Formula & Space group & System & Method & Remark & Result & expt. \\
\hline
rutile TiO2 & P42/mnm & +1% biaxial strain in the (001) plane, other dimensions held & DFT-r2SCAN & doubtful: two programs disagree under PBEsol & lowest optical phonon at the zone centre (negative if imaginary) -58.01 cm⁻¹ & - \\
LaIr3 & R-3m & +1.6% biaxial strain in the (0001) plane & DFT-PBEsol & - & lattice constant a 5.431 Å; lattice constant c 26.07 Å; density 16.06 g/cm³; mean distance to the nearest neighbour 2.738 Å; shortest distance from Ir to its first shell of neighbours 2.591 Å; longest distance from Ir to its first shell of neighbours 2.765 Å & unstrained LaIr3 (rhombohedral PuNi3 type, R-3m): a = 5.32, c = 26.34 Å (hexagonal setting, diffraction) \\